First-principles data

CdGa2Se4 (C2, monoclinic) by DFT-r2SCAN → computed energy band gap 1.93 eV [expt.: CdGa2Se4 (I-4): band gap = 2.43 eV]
Cd2HgS2Te (11-20) surface (P3m1, trigonal), 6.4 Å slab by DFT-PBEsol → computed energy band gap 1.26 eV
PtAu (110) surface (P4/mmm, tetragonal), 12.1 Å slab by optB88-vdW → computed energy band gap 0.00 eV [expt.: bulk Au0.5Pt0.5 (alloy): band gap = 0 eV (metallic, no gap)]
TaMoCN (11-20) surface (P3m1, trigonal), 7.3 Å slab by r2SCAN+SOC → computed energy band gap 0.00 eV
NbN (110) surface (I4_1md, tetragonal), 7.2 Å slab by DFT-PBE (remark: doubtful: the gap is so narrow that the bands may be crossed or inverted) → computed energy band gap 0.11 eV [expt.: bulk NbN (phase not stated): band gap = 0 eV (a metal, no gap)]
GaBAs2 (11-20) surface (R3m, rhombohedral), 11.2 Å slab by DFT-PBE → computed energy band gap 0.33 eV
TaNi3 (Pmmn), (001) surface, 9.1 Å film by DFT-PBEsol → computed energy band gap 0.00 eV
4H-SiC (10-10) surface, H-terminated 5.3 Å slab by HSE06@PBE → computed energy band gap 4.22 eV [expt.: bulk SiC (4H, P63mc): band gap = 3.26 eV (below 5 K)]
CrOCl (Pmmn, orthorhombic), freestanding sheet, number of layers: 1 by HSEsol → computed energy band gap 3.31 eV [expt.: bulk CrOCl (Pmmn): band gap = 2.8 eV]
YScInN3 (P3m1) by DFT-PBE → computed energy band gap 1.20 eV
MgZnSiGeO6 (R3, rhombohedral) by DFT-PBE → computed energy band gap 3.42 eV
KO3Br (11-20) surface (R3m, rhombohedral), 12.1 Å slab by DFT-HSE06 → computed energy band gap 5.78 eV
CdInAlO4 (11-20) surface (R3m, rhombohedral), 8.4 Å slab by DFT-HSE06 → computed energy band gap 2.51 eV
Sr4Mg2P3Cl3 (C2/m, monoclinic) by DFT-PBEsol → computed energy band gap 0.00 eV
CdHgSeTe (R3m, rhombohedral) by DFT-HSE06 → computed energy band gap 0.18 eV
InN (110) surface (F-43m, cubic), 10.6 Å slab by DFT (LDA) → computed energy band gap 0.41 eV [expt.: bulk InN (zincblende, F-43m): band gap = 0.61 eV (direct)]